Compound	Space group	experiment	Theory	Volume [Å³ per atom]
InN₂Sc	R3̄m	-	PET-MAD-S 1.6 (machine-learned potential)	11.9
R8 Si	-	Si (Fd-3m): volume 20.02 Å³/atom (diffraction)	PET-OMat-S (machine-learned potential)	18.2
In2HfSiO7	Cm	-	DFT (PBE)	14.0
GeO₁₆Si₃Sn₄	Immm	-	DFT (PBEsol)	10.1
BaO₆PbZr₂	P4/mmm	-	DFT (PBEsol)	14.4
t-Te	-	volume 33.77 Å³/atom (diffraction)	PW91	35.0
HfS₈Sn₃	C2/m	-	PBE+D3(BJ)	22.4
AlAs₂In₄P₃	R3m	-	DFT (PBEsol)	25.4
AsGa₂P	Pmn2₁	-	revPBE+D3(BJ)	21.6
AlAsB₂P₂	P3m1	-	DFT (PBE)	15.4
Pb₂SSe	P4/mmm	-	PET-OMAD-S (machine-learned potential)	27.1
Ca₆GeO₂Si	Imm2	-	PBE+D3(BJ)	20.8
Cd5SSe4	Imm2	-	Stillinger-Weber (force field)	27.1
HfS₂Si₂Zr	P4mm	-	PET-OMAD-S (machine-learned potential)	16.4
Ba6Sr6Pb4S3O	Fmm2	-	SevenNet-0 (machine-learned potential)	36.4
zinc-blende InP	F-43m	volume 25.03 Å³/atom (diffraction)	PBE+D4	25.5
Ga3PAs2	Imm2	-	PET-OMat-S (machine-learned potential)	22.8
CsLiH2O2	Pm	-	DFT (PBE)	15.9
Co5Pd3N2	I4/mmm	-	DFT (PBE)	11.5
HfTa2C3	P-3m1	-	MACE-MPA-0 (machine-learned potential)	11.5
ErNiRuSi₂	I4̄m2	-	DFT (PBE)	15.8
As₂FeNiRb	I4̄m2	-	SevenNet-0 (machine-learned potential)	21.0
MgZn3Te4	I-42m	-	SevenNet-l3i5 (machine-learned potential)	30.8
AsBeNa	P6₃/mmc	volume 18.85 Å³/atom (diffraction)	PET-OMAD-S (machine-learned potential)	18.6